Computed values

Formula & Space group & Case & expt. & Functional & Remark & Result \\
\hline
FeCr2S4 & Fd-3m & - & formation enthalpy = -488.4 kJ/mol (powder, 298.15 K, solid-state galvanic cell EMF) & SevenNet-l3i5 (machine-learned potential) & not the ground state & formation enthalpy -0.58 eV atom⁻¹ \\
magnesium gold fluoride MgAu$_{2}$F$_{12}$ & P$\bar{4}$m2 & - & - & r2SCAN+D3(BJ) & - & formation enthalpy -1.43 eV atom⁻¹ \\
palladium zinc antimonide Pd$_{5}$ZnSb & P4/mmm & - & - & BEEF-vdW & - & volume 17.3 A^3/atom \\
intermetallic CaZn$_{2}$Ga & R$\bar{3}$m & on the lattice of CaCu2Ga & - & DFT-PBEsol & - & D(E) averaged from about 0.2 eV below to about 0.2 eV above E$_{F}$ 0.451 states/eV per atom; average Fermi velocity 6.685 10⁵ m/s; Voigt–Reuss–Hill shear modulus 28.53 GPa; Hill-averaged Young's modulus 75.06 GPa; elastic constant C$_{11}$ 153.9 GPa; elastic constant C$_{12}$ 54.10 GPa \\
TaPt2Se3Te3 & P3m1 & - & - & v2-sregTM & - & D(E) averaged from about 0.2 eV below to about 0.2 eV above E$_{F}$ 0.444 states/eV per atom \\
hafnium chromium silicide Hf$_{2}$Cr$_{3}$Si & P6$_{3}$/mmc & - & - & rev-vdW-DF2 & doubtful: it includes the strain energy of another functional's geometry & formation enthalpy -0.34 eV atom⁻¹ \\
delta′-niobium(III) nitride & - & +1.5% uniaxial strain along [11-20] & - & HISS+SOC & - & D(E) averaged from about 0.2 eV below to about 0.2 eV above E$_{F}$ 0.124 states/eV per atom \\
magnesium copper fluoride MgCu$_{2}$F$_{6}$ & P$\bar{3}$1m & - & - & DFT (LDA) & - & total magnetic moment per atom 0.22 μ_B/atom \\
PdAuSn6 & R-3 & - & - & DFT-r2SCAN & - & volume 24.8 A^3/atom \\
intermetallic Co$_{4}$PtNi & Pmm2 & - & - & optB88-vdW & - & total magnetic moment per atom 1.24 μ_B/atom \\
Zr3GeAs & Cmcm & - & - & r2SCAN+D3(BJ) & - & volume 20.9 A^3/atom \\
Cu3AsS4 & I-42m & at 4.5 GPa & Cu3AsS4 (I-42m) at ambient pressure: band gap = 1.2 eV & DFT-HSE06 & - & calculated smallest valence-to-conduction band gap at the same k-point 1.107 eV \\
NpPt & Cmcm & +1% biaxial strain in the (001) plane & - & DFT-HSE06 & - & total magnetic moment per atom 2.13 μ_B/atom \\
BaSrMg5Hg5 & Pmmm & on the lattice of BaSrMg5Ag5 & - & AM05 & - & D(E) averaged from about 0.4 eV below to about 0.4 eV above E$_{F}$ 0.468 states/eV per atom \\
vanadium molybdenum oxide V$_{2}$MoO$_{6}$ & P$\bar{3}$1m & +3.6% biaxial strain in the (0001) plane, other dimensions held & - & TM & - & D(E) averaged from about 0.2 eV below to about 0.2 eV above E$_{F}$ 0.330 states/eV per atom; spin polarization around the Fermi energy 99.69 %; largest atomic spin magnetic moment 1.431 Bohr magnetons \\
Sn$_{2}$GePb & P$\bar{6}$m2 & +0.8% biaxial strain in the (10-10) plane & - & DFT-PBEsol & - & volume 33.4 A^3/atom \\
Li$_{5}$HF$_{4}$ & R$\bar{3}$m & - & - & DFT (LDA) & - & bulk modulus B$_{0}$ 73 GPa \\
strontium tin hafnium oxide SrSnHf$_{2}$O$_{6}$ & R3 & - & - & DFT-HSE06 & - & volume 15.9 A^3/atom \\
C$_{8}$H$_{9}$NSe & P$\bar{1}$ & - & - & HSE06+D3(BJ) & - & calculated smallest valence-to-conduction band gap at the same k-point 2.955 eV \\
MgTiSi$_{2}$O$_{7}$ & C2 & - & - & DFT-PBEsol & - & volume 10.8 A^3/atom \\
lanthanum rhodium indium germanide La$_{2}$RhIn$_{4}$Ge$_{2}$ & I4/mmm & - & - & DFT-r2SCAN & - & D(E) averaged from about 0.2 eV below to about 0.2 eV above E$_{F}$ 0.411 states/eV per atom; Voigt–Reuss–Hill shear modulus 42.20 GPa; Hill-averaged Young's modulus 106.3 GPa; elastic constant C$_{11}$ 127.5 GPa; elastic constant C$_{12}$ 44.79 GPa; elastic constant C$_{13}$ 42.80 GPa \\
PdTe$_{2}$ (palladium ditelluride) & P$\bar{3}$m1 & -3% biaxial strain in the (10-10) plane & - & DFT-r2SCAN & - & D(E) averaged from about 0.2 eV below to about 0.2 eV above E$_{F}$ 0.457 states/eV per atom; average Fermi velocity 6.861 10⁵ m/s; average in-plane stress (σ$_{xx}$ + σ$_{yy}$)/2 (tensile > 0) -2.768 GPa \\
monoclinic strontium monoaluminate & - & -0.5% biaxial strain in the (010) plane & - & DFT-PBEsol & - & median optical transition energy E$_{med}$ 10.60 eV; strain energy 0.399 meV per atom; average in-plane stress (σ$_{xx}$ + σ$_{yy}$)/2 (tensile > 0) -0.750 GPa \\
CaZnSiGeN$_{4}$ & I$\bar{4}$ & +2% biaxial strain in the (001) plane & - & DFT-HSE06 & - & calculated smallest valence-to-conduction band gap at the same k-point 3.793 eV; strain energy 3.773 meV per atom; average in-plane stress (σ$_{xx}$ + σ$_{yy}$)/2 (tensile > 0) 2.594 GPa \\
NiAs-type PtSn & P6$_{3}$/mmc & - & volume = 19.91 Å³/atom (diffraction) & PET-OMat-S (machine-learned potential) & - & volume 20.8 A^3/atom \\
intermetallic Mg$_{4}$Pt$_{2}$PdIn & R$\bar{3}$m & - & - & DFT-r2SCAN & - & ρ 8.756 g cm⁻³; mean nearest-neighbor separation 2.712 Å; a-axis lattice constant 4.552 Å; lattice parameter c 22.47 Å; average of the 8 shortest interatomic distances from the In site 2.874 Å \\
TiS3 & P21/m & - & volume = 18.12 Å³/atom (293 K, diffraction) & DFT (LDA) & - & volume 17.2 A^3/atom \\
Sc2NiC4 & Ibam & - & - & BEEF-vdW & doubtful: it includes the strain energy of another functional's geometry & formation enthalpy -0.32 eV atom⁻¹ \\
WMoIr2Co4 & Amm2 & - & - & DFT-r2SCAN & - & D(E) averaged from about 0.2 eV below to about 0.2 eV above E$_{F}$ 0.487 states/eV per atom; spin polarization around the Fermi energy 15.18 %; Voigt–Reuss–Hill shear modulus 148.7 GPa; Hill-averaged Young's modulus 378.6 GPa; largest atomic spin magnetic moment 1.275 Bohr magnetons; ν$_{VRH}$ 0.273 \\
intermetallic V$_{3}$Mn$_{2}$Al & P4/mmm & - & - & DFT-PBEsol & - & elastic constant C$_{33}$ 258.2 GPa; elastic constant C$_{44}$ 100.8 GPa; ν$_{VRH}$ 0.291; v$_{L}$ (polycrystal) 7.209 km/s; polycrystalline transverse sound velocity 3.914 km/s; elastic-constant Debye temperature T$_{D}$ 563.9 K \\
Li4LuSc3Te8 & C2/m & - & - & DFT-HSE06 & - & ρ 5.437 g cm⁻³; mean nearest-neighbor separation 2.921 Å; a-axis lattice constant 13.74 Å; unit-cell parameter b 8.350 Å; lattice parameter c 9.970 Å; β angle of the conventional unit cell 133.5 ° \\
intermetallic WRhNi$_{2}$ & I4/mmm & -1% biaxial strain in the (100) plane & - & WC & doubtful: the average over energy may be far from the value at the Fermi level itself, and can even change the other way & D(E) averaged from about 0.2 eV below to about 0.2 eV above E$_{F}$ 0.717 states/eV per atom \\